Within r²SCAN+U, Ba2CuSi2O7 (P-42_1m) is found to have a maximum local moment m_max of 0.73 μ_B, a volume magnetization μ_0M of 0.00 T and an energetic preference for ferromagnetism over the lowest-lying alternative ordering of -4 meV per magnetic atom. Within r2SCAN meta-GGA, Ti2CuIn (P4/mmm) is found to have a maximum local moment m_max of 0.76 μ_B, a volume magnetization μ_0M of 0.00 T, an absolute value of the spin polarization at E_F of 0.00 % and an energetic preference for ferromagnetism over the lowest-lying alternative ordering of -11 meV per magnetic atom. GdCoRu (Imma) was studied in r2SCAN meta-GGA, where its maximum local moment m_max equals 7.29 μ_B, its volume magnetization μ_0M equals 1.17 T, its absolute value of the spin polarization at E_F equals 45 % and its energetic preference for ferromagnetism over the lowest-lying alternative ordering equals -77 meV per magnetic atom. La10Sn3Te3 (P-62m) was studied in r2SCAN meta-GGA, where its maximum local moment m_max equals 0.29 μ_B, its volume magnetization μ_0M equals 0.07 T, its absolute value of the spin polarization at E_F equals 9 % and its energetic preference for ferromagnetism over the lowest-lying alternative ordering equals 5 meV per magnetic atom. Within r²SCAN+U, maricite-type AgMnVO4 is found to have a maximum local moment m_max of 4.15 μ_B, a volume magnetization μ_0M of 0.00 T and an energetic preference for ferromagnetism over the lowest-lying alternative ordering of -5 meV per magnetic atom. Within r2SCAN meta-GGA, Gd2HfO5 (Cmcm) is found to have a maximum local moment m_max of 6.83 μ_B, a volume magnetization μ_0M of 0.00 T and an energetic preference for ferromagnetism over the lowest-lying alternative ordering of -4 meV per magnetic atom. Within r2SCAN meta-GGA, Lu3Al (P6_3/mmc) (remark: the magnetic order is undecided) is found to have a maximum local moment m_max of 0.10 μ_B, a volume magnetization μ_0M of 0.06 T, an absolute value of the spin polarization at E_F of 8 % and an energetic preference for ferromagnetism over the lowest-lying alternative ordering of 1 meV per magnetic atom. Hf2AsO2 (I4/mmm) was studied in r2SCAN meta-GGA, where its maximum local moment m_max equals 0.11 μ_B, its volume magnetization μ_0M equals 0.00 T, its absolute value of the spin polarization at E_F equals 0.00 % and its energetic preference for ferromagnetism over the lowest-lying alternative ordering equals -10 meV per magnetic atom. Na3Mn2Cl8 (C2/m) was studied in r²SCAN+U+rVV10, where its maximum local moment m_max equals 4.15 μ_B, its volume magnetization μ_0M equals 0.35 T, its absolute value of the spin polarization at E_F equals 100 % and its energetic preference for ferromagnetism over the lowest-lying alternative ordering equals 5 meV per magnetic atom. Within r2SCAN meta-GGA, Na2ZnRhO4 (P2/m) is found to have a maximum local moment m_max of 0.45 μ_B, a volume magnetization μ_0M of 0.14 T and an energetic preference for ferromagnetism over the lowest-lying alternative ordering of 4 meV per magnetic atom. MnCoGa (I4mm) was studied in r2SCAN meta-GGA, where its maximum local moment m_max equals 3.54 μ_B, its volume magnetization μ_0M equals 1.52 T, its absolute value of the spin polarization at E_F equals 100 % and its energetic preference for ferromagnetism over the lowest-lying alternative ordering equals 53 meV per magnetic atom. Within r2SCAN meta-GGA, Zr6GaC4 (Cmcm) (remark: the magnetic order is undecided) is found to have a maximum local moment m_max of 0.05 μ_B, a volume magnetization μ_0M of 0.02 T and an absolute value of the spin polarization at E_F of 0.00 %. Within r2SCAN meta-GGA, YMgCo2Ni2 (Imm2) is found to have a maximum local moment m_max of 1.63 μ_B, a volume magnetization μ_0M of 0.46 T, an absolute value of the spin polarization at E_F of 14 % and an energetic preference for ferromagnetism over the lowest-lying alternative ordering of 33 meV per magnetic atom. Within r2SCAN meta-GGA, EuLu2O4 (Pnma) (remark: the magnetic order is undecided) is found to have a maximum local moment m_max of 6.72 μ_B, a volume magnetization μ_0M of 0.00 T and an energetic preference for ferromagnetism over the lowest-lying alternative ordering of 0.0 meV per magnetic atom. In experiments on EuLu2O4 (Pnma), the saturation moment per atom is 1 μB (powder, in a saturating field, 1.8 K, SQUID magnetization to 5 T). Within r2SCAN meta-GGA, CoNiAs2 (P-3m1) (remark: the magnetic order is undecided) is found to have a maximum local moment m_max of 0.38 μ_B, a volume magnetization μ_0M of 0.00 T, an absolute value of the spin polarization at E_F of 0.00 % and an energetic preference for ferromagnetism over the lowest-lying alternative ordering of -4 meV per magnetic atom. Within r2SCAN meta-GGA, Th3IrTe2 (P4/mmm) (remark: the magnetic order is undecided) is found to have a maximum local moment m_max of 0.22 μ_B, a volume magnetization μ_0M of 0.08 T, an absolute value of the spin polarization at E_F of 21 % and an energetic preference for ferromagnetism over the lowest-lying alternative ordering of 3 meV per magnetic atom.